Q: What does AM05 give for an AlPdHf(110) slab in F-43m (10.9 Å film)?
A: The density of states within about 0.2 eV of the Fermi level is 1.147 states/eV per atom.

Task: estimate the DFT (r2SCAN) result for a 2D sheet of Bi2Te2Se in R3m (2 layers) (remark: doubtful).
Answer: ionization energy 4.9 eV

Task: estimate the DFT (PBE) result for NbTaC in P3m1.
Answer: density of states within about 0.2 eV of the Fermi level 0.291 states/eV per atom

Q: What does HSE06@PBE give for the (110) surface of zinc-blende ZnS in F-43m (7.7 Å film)?
A: The electron affinity is 3.4 eV.
Experiment gives it an electron affinity of 3.8 eV ((110) face, photoemission ionisation energy minus band gap).

Task: estimate the DFT (PBE) result for a 2D sheet of Al6Te2SSe3 (remark: doubtful).
Answer: electron affinity 3.6 eV

Task: estimate the DFT-LDA result for the (110) surface of CrMnTe2 in P4/mmm (8.6 Å film) (remark: doubtful: it includes the strain energy of another functional's geometry).
Answer: surface energy 0.6 J/m2

Task: estimate the DFT (PBE) result for a neutral O vacancy in IrO2 in P42/mnm (24-atom cell).
Answer: density of states within about 0.4 eV of the Fermi level 0.472 states/eV per atom

Q: What does PBE+D3(BJ) give for a 2D sheet of SnZrS2Se2 in Pm (2 layers)?
A: The cleavage energy is 0.4 J/m2.

Task: estimate the MACE-MPA-0 (machine-learned potential) result for MgInAlO4 in R3m.
Answer: shear modulus (Hill average) 66.61 GPa, Young's modulus (Hill average) 174.6 GPa, elastic constant C11 236.2 GPa, elastic constant C12 119.4 GPa, elastic constant C13 104.1 GPa and elastic constant C33 257.4 GPa

Q: What does SCAN give for a sheet of HfSnSe2S2 (remark: doubtful: it includes the strain energy of another functional's geometry)?
A: The energy of mixing from HfSnSe4 and HfSnS4 as such sheets is 4.388 meV/atom.

Task: estimate the HSE06@PBE result for the (10-10) surface of 2H-SiC in P63mc (13.3 Å film, hydrogen-capped).
Answer: calculated band gap 3.6 eV
In experiments on bulk SiC (2H, P63mc), the band gap is 3.2 eV.

Task: estimate the MACE-MPA-0 (machine-learned potential) result for a WTaSi4(100) slab in C2/m (12.0 Å film).
Answer: surface energy 2.0 J/m2

Task: estimate the DFT (r2SCAN) result for Li2CSe3 in P6_3/mcm.
Answer: density of states within about 0.4 eV of the Fermi level 0.120 states/eV per atom

Task: estimate the DFT (r2SCAN) result for an Al3InN4(11-20) slab in P3m1 (4.8 Å film).
Answer: electron affinity 3.9 eV

Task: estimate the DFT (PBEsol) result for a NbTaLi2O6(11-20) slab in R-3 (5.2 Å film).
Answer: ionization energy 6.9 eV

Task: estimate the PBE+D3(BJ) result for a neutral Zr vacancy in Hf2ZrSe6 in P-3m1 (36-atom cell, from the pure elements).
Answer: formation energy 7.1 eV

Task: estimate the DFT (PBE) result for a hafnium titanate(001) slab in P2_1/c (10.4 Å film).
Answer: electron affinity 3.9 eV

Task: estimate the PW91 result for a W3GeSi5(100) slab in Fmm2 (9.1 Å film).
Answer: density of states within about 0.2 eV of the Fermi level 0.548 states/eV per atom

Q: What does DFT-LDA give for a neutral silicon-on-germanium antisite (SiGe) in Si2CGe in P-4m2 (under -1% of biaxial strain in the (001) plane (on the ordered crystal's own axes), 32-atom cell)?
A: The density of states within about 0.4 eV of the Fermi level is 0.140 states/eV per atom.

Task: estimate the PET-OMAD-S (machine-learned potential) result for InAlN2 in R3m.
Answer: highest zone-centre vibration of the computed cell 711.6 cm⁻¹

Task: estimate the hybrid DFT (HSE06) result for selenium at the nitrogen position (SeN) (site 6 of 8) in Ge3Si3N8 in Pm (1 in 16).
Answer: calculated widest gap near the Fermi level 1.685 eV, calculated gap between filled and empty levels 0.727 eV, net spin moment of the cell 0.998 μB and largest spin moment on one atom 0.265 μB

Q: What does PBE+rVV10L give for the (100) surface of CuBiOTe in P4/nmm (4.0 Å film) (remark: doubtful: it includes the strain energy of another functional's geometry)?
A: The surface energy is 0.5 J/m2.

Task: estimate the SCAN result for the (11-20) surface of BAlNP in R3m (9.5 Å film).
Answer: calculated smallest direct gap 1.647 eV

Task: estimate the SCAN result for rock-salt magnesium sulfide in Fm-3m.
Answer: calculated band gap 3.4 eV

Q: What does DFT (r2SCAN) give for lead at the bismuth position (PbBi) (site 2 of 2) in AlFeBi2O6 in R3 (1 in 8) (remark: not the ground state)?
A: The net spin moment of the cell is 19 μB and the largest spin moment on one atom is 4.095 μB.

Task: estimate the SevenNet-l3i5+D3(BJ) (machine-learned potential) result for a rutile titanium dioxide(110) slab in P4_2/mnm (13.0 Å film).
Answer: surface energy 0.8 J/m2
Experiment gives TiO2 (rutile, P42/mnm) a mean surface energy of 2.2 J/m² (anhydrous surface).

Task: estimate the PET-OMat-S (machine-learned potential) result for a neutral germanium vacancy (VGe) in Mn2LaGe2 in I4/mmm (25-atom cell, from the pure elements).
Answer: formation energy 2.9 eV

Task: estimate the DFT (PBE) result for an AlGaInAs3(11-20) slab in P3m1 (4.2 Å film).
Answer: electron affinity 3.6 eV

Q: What does DFT (r2SCAN) give for a beta-cesium chromium trichloride(100) slab (12.4 Å film) (remark: not the ground state)?
A: The electron affinity is 2.7 eV.

Q: What does DFT (PBEsol) give for a neutral In vacancy (site 2 of 3) in InGaP2 in Pm (24-atom cell) (remark: doubtful)?
A: The net spin moment of the cell is 0.184 μB and the largest spin moment on one atom is 0.059 μB.

Task: estimate the hybrid DFT (HSE06) result for a 2D sheet of GeSb2Se4 in R3m (1 layer).
Answer: calculated band gap 0.3 eV

Q: What does DFT (PBE) give for bromine at the selenium position (BrSe) (site 1 of 2) in Mg2SSe in P3m1 (1 in 8)?
A: The lattice constant a is 4.155 Å, the lattice constant c is 13.59 Å, the mean distance from the doped site to its 4 nearest neighbours is 2.777 Å and the change in volume per atom is 1.886 %.